DFT results

[PET-OMAD-S+D3(BJ) (machine-learned potential)] W2S3Se (Cm, No. 8), ultrathin sheet, 3 ML: cleavage energy Ecl = 0.95 J m-2
[vdW-DF-cx] NiSi2 (111) surface (Fm-3m, No. 225), 9.3 Å slab: electronic DOS in a window of about ±0.2 eV centered on the Fermi energy = 0.352 states/eV per atom
[PBE] Zn5S2Se2Te (I-4m2), (100) surface, 6.1 Å film: electron affinity = 3.74 eV
[rev-vdW-DF2] HfTiN2Cl2 (P21/m, No. 11): atomic volume = 18.0 Å³ per atom
[LAK] In3Ga3S3TeSe2, ultrathin sheet (remark: doubtful: it includes the strain energy of another functional's geometry): formation enthalpy = -0.67 eV/atom
[PBEsol] InGaO3 (R3c, No. 161), neutral vacant gallium site, supercell size: 40 atoms: net spin magnetic moment per cell = 2.999 μB, largest on-site spin moment = 0.327 μB
[revTPSS] YB6 (Pm-3m, No. 221), neutral yttrium self-interstitial, supercell size: 28 atoms: electronic DOS in a window of about ±0.4 eV centered on the Fermi energy = 0.166 states/eV per atom
[PBEsol] Li2TaNbO6 (R3, No. 146): calculated energy band gap = 3.48 eV
[PBE] Li3AgCl3Br (I4mm), (100) surface, 5.2 Å film: E_vac − E_VBM = 6.36 eV
[PBE] KNaGa3 (I4/mmm, No. 139) (remark: doubtful: it includes the strain energy of another functional's geometry): formation enthalpy = -0.08 eV/atom
[PBEsol] Zn3CdSe4 (P-43m, No. 215), indium replacing cadmium, 1 of 4 replaced: calculated largest spacing between adjacent energy levels near the Fermi level = 0.615 eV, calculated gap between the highest occupied and lowest unoccupied levels = 0.000 eV [experimental value: Zn3CdSe4 (alloy, F-43m): band gap 2.46 eV (film, 15 K, photoluminescence)]
[PET-OMat-S (machine-learned potential)] Pt2Mo-type VNi2 (001) surface, 3.8 Å slab: surface energy γ = 2.63 J m-2